Q: What does DFT-LDA give for the (10-12) surface of CdTi3N2 in P63/mmc?
A: The work function Φ is 3.7 eV.

Task: estimate the r²SCAN+rVV10 result for a (3-2-12) slab of La3Pd4 in R-3, no. 148.
Answer: work function Φ 3.1 eV

Q: What does DFT (r2SCAN) give for the (001) surface of Hf4NiGa in P4/mcc?
A: The work function Φ is 4.2 eV.

Q: What does DFT (r2SCAN) give for a (130) slab of Sc4TeS2 in Cmcm, no. 63?
A: The work function Φ is 3.0 eV.

Q: What does DFT (r2SCAN) give for a (113) slab of Pt6AlSn in P4/mmm, no. 123?
A: The work function Φ is 5.0 eV.

Task: estimate the DFT (r2SCAN) result for the (10-2) surface of HfTa3N6 in P21/m.
Answer: work function Φ 3.6 eV

Task: estimate the DFT (r2SCAN) result for a (11-20) slab of hcp scandium.
Answer: work function Φ 3.0 eV
In experiments on Sc (P63/mmc), the work function is 3.5 eV.

Q: What does DFT (r2SCAN) give for a (105) slab of PrCo2Ge2 in I4/mmm, no. 139 (ISPIN = 1)?
A: The work function Φ is 3.5 eV.

Q: What does DFT (r2SCAN) give for a (001) slab of CoOs in Pmma, no. 51?
A: The work function Φ is 4.9 eV.

Task: estimate the DFT (r2SCAN) result for the (101) surface of TmFe3Si2 in Pmmn.
Answer: work function Φ 3.5 eV

Task: estimate the DFT (r2SCAN) result for a (10-10) slab of ScCd3 in P6_3/mmc, no. 194.
Answer: work function Φ 4.2 eV

Task: estimate the r²SCAN+rVV10 result for a (332) slab of Th2Al in I4/mcm, no. 140.
Answer: work function Φ 3.5 eV